| formula | symmetry | case | theory | remark | result | experimental value |
|---|---|---|---|---|---|---|
| NiCuAl2 | P4/mmm | +1% uniaxial strain along [001] | DFT (PBEsol) | without LO-TO splitting | highest zone-center phonon 350 cm⁻¹ | - |
| PdPt<sub>3</sub>Ge<sub>4</sub> | Pm, #6 | -1% uniaxial strain along [010] | r2SCAN meta-GGA | - | lattice constant a 5.783 Å; lattice constant b 3.649 Å; lattice constant c 6.186 Å; density 12.49 g/cm³; mean distance to the nearest neighbour 2.489 Å; shortest distance from Pd to its first shell of neighbours 2.490 Å | - |
| fluorite-type lead fluoride | - | - | r2SCAN meta-GGA | - | volume 17.2 Å³ per atom | volume 17.46 Å³/atom (diffraction) |
| ZnHg<sub>3</sub>SeTe<sub>3</sub> | R3m, #160 | - | Stillinger-Weber (force field) | - | lowest optical phonon at the zone centre (negative if imaginary) 29.22 cm⁻¹ | - |
| SbAlP<sub>2</sub> | R3m, #160 | - | DFT (PBEsol) | - | formation energy -0.03 eV per atom | - |
| V<sub>3</sub>Sb<sub>7</sub> | Im-3m, #229 | - | r2SCAN meta-GGA | - | formation energy 0.02 eV per atom | - |
| tetragonal zirconia | - | +1.5% shear strain between [001] and [100] | rigid-ion Morse (force field) | doubtful: this method may have relaxed the cell to another structure than the given one; without LO-TO splitting | highest zone-center phonon 913 cm⁻¹ | unstrained ZrO2 (tetragonal, P42/nmc): highest zone-centre phonon 648 cm⁻¹ (powder, Raman spectroscopy) |
| SnTa<sub>3</sub>S<sub>6</sub> | P6<sub>3</sub>/mcm, #193 | -3% biaxial strain in the (0001) plane, other dimensions held | DFT (PBE) | - | density of states within about 0.4 eV of the Fermi level 0.275 states/eV per atom; energy relative to the unstrained cell 27.32 meV/atom; mean in-plane stress, positive in tension -7.052 GPa | - |
| Y2Sc3AlN6 | Cm | - | r2SCAN meta-GGA | - | electron effective mass 0.27 electron masses | - |
| WHfO<sub>5</sub> | I4mm, #107 | - | r2SCAN+rVV10 | doubtful: it includes the strain energy of another functional's geometry | formation energy -2.78 eV per atom | - |
| SnIn<sub>5</sub>Li<sub>6</sub> | P3m1, #156 | - | SevenNet-0 (machine-learned potential) | - | volume 20.9 Å³ per atom | - |
| vacancy-ordered double perovskite cesium tin(IV) iodide | - | -2% uniaxial strain along [001] | DFT (PBEsol) | - | density 4.961 g/cm³; mean distance to the nearest neighbour 3.134 Å; shortest distance from Sn to its first shell of neighbours 2.864 Å; longest distance from Sn to its first shell of neighbours 2.874 Å; mean transverse strain 0.812 % | - |
| AlScN<sub>2</sub> | C2/m, #12 | - | DFT (PBEsol) | - | mean distance from the Al site to its 6 nearest neighbours 2.098 Å | - |
| rock-salt thorium monocarbide | - | - | rVV10 | - | bulk modulus 133 GPa | bulk modulus 109 GPa |
| CuMgPCl | P4/mmm, #123 | - | PET-OMat-S (machine-learned potential) | without LO-TO splitting | highest zone-center phonon 359 cm⁻¹ | - |
| Sn<sub>2</sub>GeSi<sub>3</sub>N<sub>8</sub> | Pm, #6 | - | DFT (PBE) | doubtful | hole mass (harmonic mean over directions) 1.615 m_e | - |